1. Ag4Au (No. 68), with the lattice vectors of AuSn4: PBEsol (remark: doubtful: a control may not isolate what it is meant to, or may not be quite as described) average DOS within approximately ±0.2 eV of the Fermi level 0.333 states/eV per atom
2. VSSe (No. 187), (0001)-plane biaxial strain: -2%: PBE+D3(BJ) average DOS within approximately ±0.2 eV of the Fermi level 0.594 states/eV per atom, spin polarization near EF -13.92 %, maximum local spin moment 0.633 μB, strain energy Es 9.398 meV per atom, mean in-plane stress σ∥ (positive = tensile) -4.068 GPa
3. HfPtSe3Te, sheet, -0.8% biaxial strain in its plane: PBEsol (remark: doubtful) average DOS within approximately ±0.2 eV of the Fermi level 0.178 states/eV per atom
4. TiSSe, two-dimensional crystal, -2.4% in-plane uniaxial strain perpendicular to the shortest lattice vector: LDA+SOC average DOS within approximately ±0.2 eV of the Fermi level 0.246 states/eV per atom
5. NiFe4 (No. 166), pressurized to 6 GPa: PBEsol average DOS within approximately ±0.2 eV of the Fermi level 1.643 states/eV per atom, spin polarization near EF -6.10 %, maximum local spin moment 1.847 μB
6. AuGaTe2 (P4/nmm): PBE (remark: doubtful) average DOS within approximately ±0.2 eV of the Fermi level 0.376 states/eV per atom
7. TaTiS4 (No. 164): rVV10 average DOS within approximately ±0.2 eV of the Fermi level 0.365 states/eV per atom
8. Ti2Au (I4/mmm), at 1.5 GPa: SCAN (remark: doubtful) average DOS within approximately ±0.2 eV of the Fermi level 0.420 states/eV per atom
9. NbTaC2 (No. 25): LDA average DOS within approximately ±0.2 eV of the Fermi level 0.778 states/eV per atom, mean carrier speed at the Fermi energy 3.618 10⁵ m/s
10. Ni2GeSi (No. 31), (010) plane strained biaxially by +2%, remaining dimensions unchanged: optB88-vdW average DOS within approximately ±0.2 eV of the Fermi level 0.333 states/eV per atom
11. Ni2CaSi (No. 194): vdW-DF-cx average DOS within approximately ±0.2 eV of the Fermi level 0.561 states/eV per atom
12. bcc Fe (No. 229): PBEsol average DOS within approximately ±0.2 eV of the Fermi level 0.964 states/eV per atom, mean carrier speed at the Fermi energy 3.993 10⁵ m/s, spin polarization near EF 47.03 %, maximum local spin moment 2.204 μB; vs measured: ordered moment 2.2 μB (for Fe, neutron scattering)